Computed values

With PBE, we obtain for ScInN2 (space group P4/mmm) a theoretical band gap of 0.39 eV.

With HSE06, we obtain for Hf2ZrTiO8 (space group P-4m2) a theoretical band gap of 3.73 eV.

Calculations on SbFeO3 (space group R3c) with LDA+U yield a theoretical band gap of 1.95 eV.

Calculations on Ga8Se7S (space group Cm) (+0.75% shear strain between [100] and [010]) with HSE06@PBE yield a theoretical band gap of 1.57 eV.

Calculations on CaGaAl2As (space group P3m1) (uniaxial strain ∥ [0001]: -2%) with PW91 yield a theoretical band gap of 0.00 eV.

Calculations on Ga2Al2Se3S (space group P3m1) (at 1.5 GPa) with HSE06@PBE yield a theoretical band gap of 1.54 eV.

Calculations on a two-dimensional crystal of GaSbBr6 (in-plane strain: +3%, biaxial) with HSE06@PBE yield a theoretical band gap of 3.04 eV.

Calculations on SrPbTi2O6 (space group I-42m) with r²SCAN+rVV10 yield a theoretical band gap of 2.28 eV. As measured, Pb0.5Sr0.5TiO3 (alloy) has an optical gap of 3.55 eV (film).

With PBE0@PBE, we obtain for BaCaHfZrO6 (space group Pmmm) a theoretical band gap of 5.97 eV.

With HSE06@PBE, we obtain for Al8Te4Se3S (space group P3m1) a theoretical band gap of 1.58 eV.

With vdW-DF-C09, we obtain for TaRu2Al (space group P4/mmm) a theoretical band gap of 0.00 eV.

Calculations on GeSi3O8 (space group C2) with GLLB-SC yield a theoretical band gap of 8.30 eV.

Calculations on inverse spinel MgGa2O4 (space group Imma) (uniaxial strain ∥ [010]: -2.4%) with HSE06@PBE yield a theoretical band gap of 4.57 eV.

Calculations on NbRu (space group P63/mmc) with LDA yield a theoretical band gap of 0.00 eV.

With HSE06@PBE, we obtain for PbSi5N8 (space group Pm) (at the lattice parameters of GeSi5N8) a theoretical band gap of 2.92 eV.

With r2SCAN, we obtain for AuCuIn2Sn4 (space group P-3m1) (-2.4% biaxial strain in the (10-10) plane, other dimensions held) a theoretical band gap of 0.00 eV.

Calculations on TaNbP2 (space group P4/mmm) with MS2 yield a theoretical band gap of 0.00 eV.

Calculations on HfGe2Si3N8 (space group C2) with HSE06@PBE yield a theoretical band gap of 3.44 eV.

Calculations on LiInTe2 (space group P3m1) (+2.25% biaxial strain in the (0001) plane, other dimensions held) with PBE yield a theoretical band gap of 0.00 eV. When unstrained LiInTe2 (tetragonal, I-42d) is measured, the band gap is 1.5 eV (direct).

With LDA, we obtain for 2H-SiC (space group P63mc) a theoretical band gap of 2.14 eV. In the lab, it shows a band gap of 3.33 eV (2H).

With GW (G₀W₀@PBEsol), we obtain for hexagonal Ge2Bi2Te5 a theoretical band gap of 0.85 eV.

Calculations on smithsonite (ZnCO3) (space group R-3c) (-3% biaxial strain in the (10-10) plane) with GW (G₀W₀@PBE) yield a theoretical band gap of 6.11 eV.

With HSE06@PBE, we obtain for beta-GaSe (space group P63/mmc) a theoretical band gap of 1.60 eV. In the lab, GaSe (P63/mmc) shows a band gap of 2.0 eV.

With GLLB-SC, we obtain for GaAl4BN6 (space group Cm) (at a pressure of 3 GPa) a theoretical band gap of 5.50 eV.

Calculations on Li2BaSrH6 (space group P4/mmm) with PBE0@PBE yield a theoretical band gap of 3.61 eV.

Calculations on GaBN2 (space group R3m) with LDA yield a theoretical band gap of 2.85 eV.

Calculations on vacancy-ordered double perovskite Cs2PtCl6 (uniaxial strain ∥ [111]: +1%) with HSE06@PBE yield a theoretical band gap of 3.42 eV. In experiments on unstrained Cs2PtCl6 (Fm-3m), the optical gap is 2.16 eV (powder).

With PBEsol, we obtain for wurtzite ZnO (space group P63mc) (-0.5% uniaxial strain along [11-20]) a theoretical band gap of 0.67 eV. As measured, unstrained ZnO (P63mc) has a band gap of 3.37 eV (powder, 10 K, photoluminescence).

Calculations on BaS (space group P63/mmc) (uniaxial strain ∥ [1-100]: +1.6%) with GW (G₀W₀@PBEsol) yield a theoretical band gap of 3.66 eV. Experimentally, unstrained BaS (NaCl type, Fm-3m) has a band gap of 3.81 eV (single crystal, 2 K, indirect, X conduction band to Gamma valence band).

With revPBE, we obtain for hexagonal La2O3 (space group P-3m1) (+3% (0001) biaxial strain) a theoretical band gap of 3.64 eV. Experimentally, unstrained La2O3 (P-3m1) has a band gap of 6.0 eV (approximate).

With GW (G₀W₀@PBE), we obtain for CsNaI2 (space group P-3m1) a theoretical band gap of 5.38 eV.

With HSE06, we obtain for zinc blende ZnS (space group F-43m) (uniaxial strain ∥ [111]: +0.8%) a theoretical band gap of 3.12 eV. In experiments on unstrained ZnS (sphalerite, F-43m), the band gap is 3.6 eV (at Γ).